With r²SCAN, we obtain for ordered Sn₀.₀₆₂₅Ge₀.₁₈₇₅Si₀.₇₅ (R3m) (biaxial ε∥ = -1.5%, (0001) plane) a lattice constant a of 3.863 angstrom, a length of lattice vector c of 77.50 angstrom, a volumetric mass density of 3.351 g cm⁻³, an average nearest-neighbor distance of 2.366 angstrom, a shortest Ge–X distance (X in the first shell) of 2.377 angstrom and a largest Ge–ligand distance in the first coordination shell of 2.406 angstrom. Calculations on rock salt TiC (Fm-3m) (under 5 GPa) with GGA-PBE yield a V/N of 9.9 Å³/atom. Measurements on TiC (Fm-3m) at ambient pressure find a volume of 10.13 Å³/atom (diffraction). With GGA-PBE, we obtain for CaCo₄O₈ (R-3m) ([0001] axis strained uniaxially by +1%) a largest local spin magnetic moment μ_spin of 0.424 Bohr magnetons. Calculations on W4S7Se (Pm) (+1% uniaxial strain along [010], other dimensions held) with PBE0@PBE yield a calculated band gap Eg of 1.98 eV. With MACE-MPA-0 (machine-learned potential), we obtain for ordered Sn₀.₂Ge₀.₈S (Cm) an incompressibility of 38 GPa. With HSE06@PBE, we obtain for Ag₃SBr (R3) (fixed Ag₃SI cell) a calculated lowest direct bandgap of 1.880 eV. Calculations on Zr2N2S (P63/mmc) with GGA-PBEsol yield a calculated lowest direct bandgap of 1.575 eV. With GGA-PBE, we obtain for SrPbCrNbO6 (F-43m) a CBM effective mass of 0.60 m₀. With PET-MAD-S 1.6 (machine-learned potential), we obtain for ordered Ga₀.₂₅Al₀.₇₅As (Amm2) (biaxial ε∥ = +2.4%, (100) plane) a strain energy of 11.47 meV per atom and an average in-plane normal stress (+ tensile, − compressive) of 3.276 GPa. Calculations on Sn₃S₂Se (Immm) (fixed Pb₃S₂Se cell) with GGA-PBEsol (remark: without LO-TO splitting) yield a top zone-centre optical mode of 172 cm⁻¹. With GGA-PBEsol, we obtain for ScBa₂BiO₆ (P4/mmm) (67% unlike-species pairs, P4/mmm ordering) a V/N of 14.7 Å³/atom. Calculations on a two-dimensional (2D) nanosheet of HfSe₂ (fixed TiSe₂ cell) with r2SCAN+rVV10 yield an electron affinity (EA) of 5.10 eV.